Within PET-OMAD-S (machine-learned potential), Ba2MgSe2Cl2 [I4/mmm] is found to have a volume of 30 Å³ per atom.
Within MACE-MPA-0 (machine-learned potential), K$_2$Pb$_2$O$_3$ [I2$_1$3] is found to have an energy of formation of -1.4 eV per atom.
Ba2La2O5 [C2/m] was studied in GGA-PBEsol, where its transverse speed of sound in a polycrystal equals 2.332 km/s and its elastic Debye temperature equals 291.6 K.
SrMg$_2$P$_2$ [P$\bar{3}$m1] (+0.8% uniaxial strain along [0001]) was studied in r²SCAN, where its mean transverse strain equals -0.145 %.
Within GGA-PBEsol, BaCo$_2$Sn$_2$ [I4/mmm] (on the lattice of BaIr2Sn2) is found to have a net moment of 0.1 μB per atom.
Within HSE06+D3, Cu$_2$TeBr$_6$ [R$\bar{3}$] (+1.2% uniaxial strain along [1-100]) is found to have a mean distance to the nearest neighbour of 2.416 Å, a shortest distance from Te to its first shell of neighbours of 2.723 Å and a longest distance from Te to its first shell of neighbours of 2.729 Å.
Within HSE, L12 Pt3Pb [Pm-3m] is found to have a volume of 17 Å³ per atom. Experimentally, Pt3Pb (Pm-3m) has a volume of 16.71 Å³/atom (diffraction).
BaScAu$_2$ [P4/mmm] was studied in LAK, where its volume equals 26 Å³ per atom.